Computed values

Within HSE06, a (110)-oriented Cd2MgSe3 surface in #12 (11.2 Å slab) is found to have an ionization energy of 5.41 eV.
A 2D sheet of ScOCl was studied in LDA, where its ionization energy equals 8.48 eV.
a (11-20)-oriented Al4CdSb4S surface in #160 (6.5 Å slab) was studied in mBEEF, where its ionization energy equals 5.47 eV.
The (110) surface of GeSi2 in I41/amd (6.9 Å film, hydrogen-capped) was studied in HISS, where its ionization energy equals 5.85 eV.
a (11-20)-oriented HgCd2SSe2 surface in #156 (8.5 Å slab) was studied in r²SCAN, where its ionization energy equals 5.90 eV.
a (110)-oriented CaSr4Te5 surface in #139 (13.1 Å slab) was studied in N12, where its ionization energy equals 4.21 eV.
Within r2SCAN+D3(BJ), a sheet of InGaS2 in Cm (1 layer) (remark: doubtful) is found to have an ionization energy of 5.81 eV.
a (010)-oriented HgGeSe surface in #11 (7.9 Å slab) was studied in HSE06, where its ionization energy equals 4.79 eV.
a (010)-oriented AuKSe surface in #63 (16.3 Å slab) was studied in r²SCAN, where its ionization energy equals 4.58 eV.
Within r²SCAN, a (11-20)-oriented Al4P3As surface in #156 (3.9 Å slab) is found to have an ionization energy of 6.13 eV.
Within SCAN, the (010) surface of InAl4As3Sb2 in Imm2 (8.4 Å film) is found to have an ionization energy of 5.10 eV.
Within TASK, the (110) surface of Ti2Pd2GaBi in I-42d (4.3 Å film) is found to have an ionization energy of 3.93 eV.
Within HSE06+D3, a 2D sheet of CdLiI3 in #12 (2-layer stack) is found to have an ionization energy of 7.07 eV.
In the lab, CeO2 (Fm-3m) shows an ionisation energy of 7.55 eV (film, (111) face, photoelectron spectroscopy). Within r²SCAN, a (111)-oriented surface of ceria (CeO2) (12.5 Å slab) is found to have an ionization energy of 6.56 eV.
Within LDA, a 2D sheet of ScBr3 in #148 (4-layer stack) is found to have an ionization energy of 7.49 eV.
Within HSE06, a (100)-oriented Pd2Te2SeS surface in #4 (6.1 Å slab) (remark: doubtful: this k-mesh is coarse for a metal) is found to have an ionization energy of 5.28 eV.